Within revTPSS, InAl2SbAs2 (Cm) is found to have a computed Eg (direct) of 0.977 eV.
orthorhombic Ca₂ZnSSe₂ (Cmc2₁, orthorhombic) was studied in WC, where its computed Eg (direct) equals 2.200 eV.
Zn2HgSeTe2 (Cm) was studied in DFT (PBEsol), where its computed Eg (direct) equals 0.223 eV.
GaAl2P3 (Imm2) (+1% uniaxial strain along [100]) was studied in HSE06 hybrid DFT, where its computed Eg (direct) equals 2.669 eV.
BaHfP2O8 (C2/m) (-1.5% uniaxial strain along [001]) was studied in HSE06 hybrid DFT, where its computed Eg (direct) equals 6.905 eV.
Within HSE06 hybrid DFT, monoclinic Sr₂Sb₂O₂S₃ (C2/m, monoclinic) (-2.4% biaxial strain parallel to (001)) is found to have a computed Eg (direct) of 1.880 eV. Experimentally, unstrained Sr2Sb2O2S3 (P21/c) has a band gap of 2.44 eV (powder, diffuse reflectance).
monoclinic HfZrO₄ (P2/c, monoclinic) was studied in HSEsol, where its computed Eg (direct) equals 5.757 eV.
Within r2SCAN meta-GGA, monoclinic Lu₂BiAsO₈ (C2, monoclinic) (+2.4% biaxial strain parallel to (001)) (remark: doubtful: the cells may differ in a second way, such as a distortion that only some of them made, so their differences needn't come from the stated change) is found to have a computed Eg (direct) of 1.849 eV.
Within HSE06 hybrid DFT, 4H-ZnS (under 2.5 GPa) is found to have a computed Eg (direct) of 3.434 eV. When ZnS (4H, P63mc) at ambient pressure is measured, the band gap is 3.85 eV.
orthorhombic ZrO₂ (Pca2₁, orthorhombic) was studied in r2SCAN meta-GGA, where its computed Eg (direct) equals 4.520 eV. Measurements on ZrO2 (monoclinic, P21/c) find a smallest direct gap of 5.3 eV (electron energy loss spectroscopy).
Within DFT-LDA, tetragonal SrCaTe₆ (P4̄, tetragonal) is found to have a computed Eg (direct) of 0.755 eV.
Within LC-ωPBE, La2Y2O4TeSe (Amm2) (+2% biaxial strain in the (001) plane) is found to have a computed Eg (direct) of 7.459 eV.
chalcopyrite MgSiP₂ was studied in AM05, where its computed Eg (direct) equals 1.225 eV. As measured, it has a band gap of 2.34 eV (chalcopyrite, UV-vis-NIR transmittance).
Within B1WC, trigonal In₅GaSe₃S₃ (P3m1, trigonal) (+0.75% biaxial strain parallel to (0001)) is found to have a computed Eg (direct) of 1.238 eV.
monoclinic ZnTeO₄ (P2/c, monoclinic) (under 12 GPa) was studied in r²SCAN+D3(BJ)-ATM, where its computed Eg (direct) equals 2.121 eV.
Within HSE06 hybrid DFT, monoclinic Cs₃In₂I₅ (C2/m, monoclinic) is found to have a computed Eg (direct) of 3.373 eV.
tetragonal Mg₂SnSiN₄ (I4̄2m, tetragonal) (under uniaxial strain of -4.5% in the [100] direction) was studied in r²SCANh, where its computed Eg (direct) equals 3.094 eV.
Within HSE06 hybrid DFT, tetragonal BeZnSe₂ (P4̄m2, tetragonal) (under uniaxial strain of +2% in the [001] direction) is found to have a computed Eg (direct) of 3.433 eV.
cubic KNaTa₂O₆ (Fm3̄m, cubic) was studied in B1WC, where its computed Eg (direct) equals 3.480 eV.
Within DD-RSH-CAM, rhombohedral SrPb₃S₄ (R3̄m, rhombohedral) is found to have a computed Eg (direct) of 1.422 eV.
orthorhombic Li₂H₄O₂BrI (Pmm2, orthorhombic) was studied in DD-RSH-CAM, where its computed Eg (direct) equals 6.491 eV.
Within DFT-LDA, tetragonal Sr₂ScTaO₆ (P4/mmm, tetragonal) is found to have a computed Eg (direct) of 2.719 eV.
rutile GeO2 (P42/mnm) (+2.25% shear strain between [001] and [110]) was studied in r2SCAN meta-GGA (remark: doubtful: two programs disagree under PBEsol), where its computed Eg (direct) equals 2.509 eV. When unstrained GeO2 (rutile, P42/mnm) is measured, the optical gap is 5.35 eV (direct-allowed transition).
monoclinic LiNa₂SbSeS₃ (Cm, monoclinic) was studied in r2SCAN meta-GGA, where its computed Eg (direct) equals 2.063 eV.
SC16 AlAs was studied in M06-SX, where its computed Eg (direct) equals 1.156 eV. In the lab, AlAs (zincblende, F-43m) shows a smallest direct gap of 3.03 eV (300 K, excitonic gap, photoluminescence).
trigonal CsNaAg₂Se₂ (P3̄m1, trigonal) was studied in HSE06 hybrid DFT, where its computed Eg (direct) equals 1.072 eV.
Within r²SCAN0, orthorhombic ScSbO₄ (Cmmm, orthorhombic) (-1% biaxial strain parallel to (010)) is found to have a computed Eg (direct) of 4.754 eV.
monoclinic Rb₂LaBiTe₄ (P2/m, monoclinic) (using the Cs₂LaBiTe₄ cell parameters) was studied in vdW-DF2, where its computed Eg (direct) equals 1.402 eV.
monoclinic Zr₂SSe₂Te (Pm, monoclinic) (under uniaxial strain of +2.4% in the [001] direction) was studied in HSE06+D3(BJ), where its computed Eg (direct) equals 0.412 eV, its E_strain equals 4.624 meV/atom and its σ (uniaxial, tension positive) equals 2.518 GPa.
Within DFT (PBEsol), orthorhombic MgZnHfO₄ (Imma, orthorhombic) is found to have a computed Eg (direct) of 3.195 eV.
trigonal SrPbCd₂O₂S₂ (P3m1, trigonal) (using the SrPbZn₂O₂S₂ cell parameters) was studied in HSE06 hybrid DFT, where its computed Eg (direct) equals 3.276 eV.
Within HSE06 hybrid DFT, orthorhombic AlB₂PAs₂ (Imm2, orthorhombic) (under 10 GPa) is found to have a computed Eg (direct) of 1.898 eV.